Mn5Si3 (P63/mcm): theory against experiment

Density
- calculated, HSE: 5.43 g/cm³
- calculated, GGA-PBE: 6.46 g/cm³
- calculated, r²SCAN: 6.816 g/cm³
- calculated, GGA-PBEsol: 6.77 g/cm³
- measured: 6.02 g/cm³ (hexagonal, theoretical density)
- measured: 6.01 g/cm³ (hexagonal)
- measured: 5.985 g/cm³ (X-ray)
- measured: 6.024 g/cm³ (Mn5Si3 type)

Lattice constant c
- calculated, GGA-PBEsol: 4.526 Å
- calculated, r²SCAN: 4.527 Å
- measured: 4.814 Å (Mn5Si3 type)
- measured: 4.81 Å (hexagonal D8_8, 300 K)

Lattice constant a
- calculated, GGA-PBEsol: 6.662 Å
- calculated, r²SCAN: 6.676 Å
- measured: 6.91 Å (D8_8)
- measured: 6.913 Å (300 K, time-of-flight neutron powder diffraction)